Within SevenNet-0 (machine-learned potential), LaYAl2O6 in R32 (remark: without LO-TO splitting) is found to have a highest optical phonon frequency at Γ of 728 cm^-1.
Ti2MoHfO8 in Cmm2 was studied in PET-OMat-S (machine-learned potential) (remark: without LO-TO splitting), where its highest optical phonon frequency at Γ equals 772 cm^-1.
Within MACE-MPA-0 (machine-learned potential), HfSiC2 in R3m (remark: without LO-TO splitting) is found to have a highest optical phonon frequency at Γ of 633 cm^-1.
Within PET-OMAD-S (machine-learned potential), PtMg2Li in Fm-3m (+2% biaxial strain in the (111) plane, other dimensions held) (remark: without LO-TO splitting) is found to have a highest optical phonon frequency at Γ of 358 cm^-1.
Within PBE+D3(BJ), MoSSe in P-6m2 (-1.6% biaxial strain in the (0001) plane) (remark: without LO-TO splitting) is found to have a highest optical phonon frequency at Γ of 463 cm^-1. As measured, MoSSe (Janus 2H-type monolayer, P3m1) has a highest zone-centre phonon of 444 cm⁻¹ (monolayer, 10 K, Raman).
Ti3PdLa2O10 in I-4m2 was studied in SevenNet-0 (machine-learned potential) (remark: without LO-TO splitting), where its highest optical phonon frequency at Γ equals 656 cm^-1.
CuAu-ordered Ga2AsSb in P-4m2 was studied in DFT-r2SCAN (remark: without LO-TO splitting), where its highest optical phonon frequency at Γ equals 251 cm^-1.
yttrium orthoaluminate (YAlO3) in C2/m was studied in MACE-MPA-0+D3(BJ) (machine-learned potential) (remark: without LO-TO splitting), where its highest optical phonon frequency at Γ equals 712 cm^-1.
Within DFT-PBE, RuMoN2 in P-3m1 (remark: without LO-TO splitting) is found to have a highest optical phonon frequency at Γ of 506 cm^-1.
alpha-quartz SiO2 in P3121 (+2% uniaxial strain along [0001], other dimensions held) was studied in DFT-PBEsol (remark: without LO-TO splitting), where its highest optical phonon frequency at Γ equals 1146 cm^-1. Measurements on unstrained SiO2 (P3221) find a highest zone-centre phonon of 1157 cm⁻¹ (1.5 K, infrared reflectivity fit).
Within DFT-PBEsol, Ta2O5 in Pbam (-1% biaxial strain in the (001) plane) (remark: without LO-TO splitting) is found to have a highest optical phonon frequency at Γ of 1018 cm^-1.
Within PET-OMat-S+D3(BJ) (machine-learned potential), SnZrBa2O6 in P4/mmm (-0.5% biaxial strain in the (001) plane) (remark: without LO-TO splitting) is found to have a highest optical phonon frequency at Γ of 685 cm^-1.
SnZnPt2 in F-43m (at 12 GPa) was studied in rev-vdW-DF2 (remark: without LO-TO splitting), where its highest optical phonon frequency at Γ equals 172 cm^-1.
GaInCu2O4 in P-3m1 was studied in DFT-PBE (remark: without LO-TO splitting), where its highest optical phonon frequency at Γ equals 692 cm^-1.
Within PET-MAD-S 1.6 (machine-learned potential), hexagonal diamond Si in P63/mmc (remark: without LO-TO splitting) is found to have a highest optical phonon frequency at Γ of 508 cm^-1. As measured, it has a highest zone-centre phonon of 516 cm⁻¹ (4-layer polytype, powder, Raman at room temperature).
Within Tersoff (force field), gallium nitride (GaN) (+3% biaxial strain in the (11-20) plane, other dimensions held) (remark: without LO-TO splitting) is found to have a highest optical phonon frequency at Γ of 726 cm^-1. When unstrained GaN (P63mc) is measured, the highest zone-centre phonon is 692 cm⁻¹ (300 K, inelastic x-ray scattering).
cadmium telluride (CdTe) (+3% biaxial strain in the (111) plane, other dimensions held) was studied in PET-MAD-S 1.6+D3(BJ) (machine-learned potential) (remark: without LO-TO splitting), where its highest optical phonon frequency at Γ equals 128 cm^-1. Experimentally, unstrained CdTe (F-43m) has a highest zone-centre phonon of 141 cm⁻¹ (Raman scattering).
Within MACE-MPA-0 (machine-learned potential), HfZr3Si4Se4 in I4mm (remark: doubtful: it relaxed to a cell whose proportions differ from the given one's by over 8%; without LO-TO splitting) is found to have a highest optical phonon frequency at Γ of 299 cm^-1.
Within PET-OMat-S (machine-learned potential), NiCuAl2 in P4/mmm (+3% uniaxial strain along [001]) (remark: without LO-TO splitting) is found to have a highest optical phonon frequency at Γ of 328 cm^-1.
Within PET-MAD-S 1.6 (machine-learned potential), Mo2NbN3 in P-6m2 (remark: without LO-TO splitting) is found to have a highest optical phonon frequency at Γ of 550 cm^-1.
Within SevenNet-l3i5 (machine-learned potential), PNbS4 in I-4 (-2% biaxial strain in the (001) plane) (remark: without LO-TO splitting) is found to have a highest optical phonon frequency at Γ of 397 cm^-1.
TiMg2GeO6 in R3 was studied in rigid-ion Morse (force field) (remark: without LO-TO splitting), where its highest optical phonon frequency at Γ equals 831 cm^-1.
indium monotelluride (InTe) in P-6m2 (+1.5% biaxial strain in the (0001) plane, other dimensions held) was studied in PET-OMat-S+D3(BJ) (machine-learned potential) (remark: without LO-TO splitting), where its highest optical phonon frequency at Γ equals 196 cm^-1.
hexagonal diamond (carbon) (-1% biaxial strain in the (0001) plane) was studied in DFT-PBE (remark: without LO-TO splitting), where its highest optical phonon frequency at Γ equals 1332 cm^-1. As measured, unstrained C (diamond, Fd-3m) has a highest zone-centre phonon of 1332 cm⁻¹ (single crystal, T2g, Raman).
SnSiGe2 in P3m1 was studied in DFT-PBE (remark: without LO-TO splitting), where its highest optical phonon frequency at Γ equals 361 cm^-1.
Within DFT-PBE, AgInO in Cmme (remark: without LO-TO splitting) is found to have a highest optical phonon frequency at Γ of 453 cm^-1.
Mo2TiB6 in R-3m was studied in SevenNet-l3i5 (machine-learned potential) (remark: without LO-TO splitting), where its highest optical phonon frequency at Γ equals 822 cm^-1.
Within MACE-MPA-0 (machine-learned potential), Si2GeSn in P3m1 (at 1 GPa) (remark: without LO-TO splitting) is found to have a highest optical phonon frequency at Γ of 403 cm^-1.
Within DFT-PBEsol, Pb3Si5 in Amm2 (on the lattice of Sn3Si5) (remark: without LO-TO splitting) is found to have a highest optical phonon frequency at Γ of 456 cm^-1.
Within GFN1-xTB (tight binding), 2H-germanium (remark: without LO-TO splitting) is found to have a highest optical phonon frequency at Γ of 232 cm^-1. Experiment gives Ge (P63/mmc) a highest zone-centre phonon of 299 cm⁻¹ (4-layer polytype, powder, Raman).
Within PET-MAD-S 1.6 (machine-learned potential), GaPb2SbO6 in P4/mmm (remark: without LO-TO splitting) is found to have a highest optical phonon frequency at Γ of 719 cm^-1.
ZnCd3Te4 in P-43m (-2.4% uniaxial strain along [110]) was studied in MACE-MPA-0 (machine-learned potential) (remark: without LO-TO splitting), where its highest optical phonon frequency at Γ equals 152 cm^-1.